DFT results

| Compound | Symmetry | Case | Method | Remark | Result | measured |
|---|---|---|---|---|---|---|
| Ge6 Ta2 W1(0 0 1) slab | C222, no. 21 | 13.4 Å film | r2SCAN meta-GGA | - | mean distance to the closest neighbouring atom 2.565 Å; slab thickness between the outermost nuclei 11.60 Å; minimum interatomic distance 2.523 Å | - |
| RbNa2AuO2 | Pnnm | Pb substituting for Na, 1 in 16 | r2SCAN meta-GGA | - | total spin moment m_s of the cell 1 μB; largest local spin magnetic moment μ_spin 0.120 μB | - |
| Sc2GaAl3N6 | P4mm | Y substituting for Sc (site 1 of 2), 1 in 8 | DFT-LDA | doubtful: it includes the strain energy of another functional's geometry | ΔE_sub 1.9 eV | - |
| Al2 Cu2 S3 Se1 | C2, no. 5 | cobalt at the copper position, 1 in 8 | r2SCAN meta-GGA | - | total spin moment m_s of the cell 2 μB; largest local spin magnetic moment μ_spin 1.786 μB | - |
| F5 Pd2 | P1̄, no. 2 | - | AM05 | - | near-Fermi-level density of states (DOS, window half-width ≈ 0.4 eV) 0.510 states/eV per atom | - |
| SrB2S4 | R-3 | As substituting for S (2-fold site), 1 in 24 | PBEsol+D3(BJ) | - | total spin moment m_s of the cell 1 μB; largest local spin magnetic moment μ_spin 0.225 μB | - |
| Fe | Fm-3m | (111) surface, 9.8 Å film | DFT-LDA | doubtful | largest local spin magnetic moment μ_spin 0.000 μB | - |
| Li8 S3 Te1 | Pm3̄m, no. 221 | - | PET-OMat-S (machine-learned potential) | - | bulk modulus K 33 GPa | - |
| K2In2I5Br | P1 | - | SCAN+rVV10 | doubtful: it includes the strain energy of another functional's geometry | excess enthalpy over a mechanical mixture of R3 KInI₃ and R3 KInBr₃ 3.432 meV atom⁻¹ | - |
| silver(II) fluoride (AgF₂) | Pbcn, no. 60 | - | PET-MAD-S 1.6 (machine-learned potential) | - | mean atomic volume 14 Å^3/atom | AgF2 (Pbca): volume = 13.59 Å³/atom (diffraction) |
| V₂GaC MAX phase | - | aluminum at the gallium position, 1 in 8 | HISS | - | near-Fermi-level density of states (DOS, window half-width ≈ 0.4 eV) 0.424 states/eV per atom | - |
| Bi4 Sc5 Sn1(0 0 1) slab | I4/m, no. 87 | 8.9 Å film | MACE-MPA-0 (machine-learned potential) | - | E_surf 0.5 J/m2 | - |
| FeSi-type ruthenium monosilicide | - | iridium at the ruthenium position, 12.5% Ir | r2SCAN meta-GGA | - | total spin moment m_s of the cell 1 μB; largest local spin magnetic moment μ_spin 0.150 μB | - |
| Ag1 As2 Au1 Ca2 | - | thin film exposing the (112̄0) face, about 9 Å thick, with Hg for the outermost Ag | BEEF-vdW | - | near-Fermi-level density of states (DOS, window half-width ≈ 0.2 eV) 0.366 states/eV per atom | - |
| O4 Ta1 V1 | I4₁md, no. 109 | - | HSE06 hybrid DFT | - | calculated widest gap in the density of states around E_F 2.768 eV; calculated energy gap between occupied and unoccupied states 2.768 eV; largest local spin magnetic moment μ_spin 1.646 μB | - |
| Nb4 Ta1 | I4/m, no. 87 | - | HSE12s | - | calculated band gap 0.0 eV | - |
| Co1 Fe1 Ni1 Pt1 | I4̄m2, no. 119 | neutral nickel-on-cobalt antisite, 32-atom cell | r2SCAN meta-GGA | - | mean outward displacement of first-shell atoms from the defect site -0.005 Å; largest atomic shift in the host crystal 0.018 Å | - |
| Cd2 Hg1 Te3 | - | thin film exposing the (100) face, about 14 Å thick ({11-20} on the underlying hexagonal axes), with S for the outermost Te | r2SCAN meta-GGA | - | calculated band gap 1.2 eV | - |
| Sn4SiGe3 | P3m1 | - | OFR2 | - | near-Fermi-level density of states (DOS, window half-width ≈ 0.4 eV) 0.051 states/eV per atom | - |
| Sc2 Sn1 Zn2(1 0 0) slab | P4/mbm, no. 127 | 13.6 Å film | GGA-PBEsol | - | vacuum work function 3.6 eV | - |
| Fe1 Rh4 Si2 | R3̄m, no. 166 | - | GGA-PBEsol | - | near-Fermi-level density of states (DOS, window half-width ≈ 0.2 eV) 0.358 states/eV per atom; DOS spin polarization near E_F -0.29 %; VRH shear modulus G 92.65 GPa; VRH-averaged elastic modulus E 245.1 GPa; second-order elastic constant C11 356.5 GPa; second-order elastic constant C12 168.0 GPa | - |
| Au1 Ca2 Sr1 | P4mm, no. 99 | neutral gold-on-calcium antisite (next to 4 Au, 8 Ca and 1 Sr), 32-atom cell | GGA-PBEsol | - | mean outward displacement of first-shell atoms from the defect site -0.077 Å | - |
| Ge2 Mg1 O12 Si2 Zn3 | P1, no. 1 | - | rigid-ion Morse (force field) | - | mean atomic volume 12 Å^3/atom | - |
| Ti3WGeSi7 | P2 | neutral Ge-on-Si antisite (site 7 of 7), 36-atom cell, from the pure elements | r2SCAN meta-GGA | - | E_f 0.5 eV | - |
| Ti2Ru4PtAl3 | R3m | (11-20) surface, 4.3 Å film | HSE06 hybrid DFT | doubtful: it includes the strain energy of another functional's geometry | E_surf 2.6 J/m2 | - |
| Pb5 Se6 Sn1 | P2/m, no. 10 | - | LAK | doubtful: it includes the strain energy of another functional's geometry | ΔH_f -0.6 eV atom⁻¹ | - |
| Ag4 Sc1 Ti1(1 0 1) slab | P4/mmm, no. 123 | 12.8 Å film | GGA-PBEsol | - | E_surf 1.8 J/m2 | - |
| C1 N1 Zr3 | R3m, no. 160 | titanium at the zirconium position (next to 3 N), 1 in 21 | r2SCAN meta-GGA | - | ΔE_sub 0.0 eV | - |
| Al1 N7 Sc6 | C2/m, no. 12 | - | SevenNet-l3i5+D3(BJ) (machine-learned potential) | - | lowest optical phonon frequency at Γ (imaginary shown as negative) -69.58 1/cm | - |
| GaAlAsSb | Pmm2 | (100) surface, 10.5 Å film | HISS | - | calculated band gap 1.2 eV | - |
| Ir2 Si1 | Pnma, no. 62 | manganese at the silicon position, 1 in 8 | DFT-LDA | - | near-Fermi-level density of states (DOS, window half-width ≈ 0.4 eV) 0.561 states/eV per atom; DOS spin polarization near E_F 11.02 %; total spin moment m_s of the cell 2.976 μB; largest local spin magnetic moment μ_spin 2.690 μB | - |
| Mo5 Se8 Te2 | - | neutral vacancy on the tellurium sublattice (site 2 of 2) in a sheet, 30-atom cell, from the pure elements | r2SCAN meta-GGA | - | E_f 2.3 eV | - |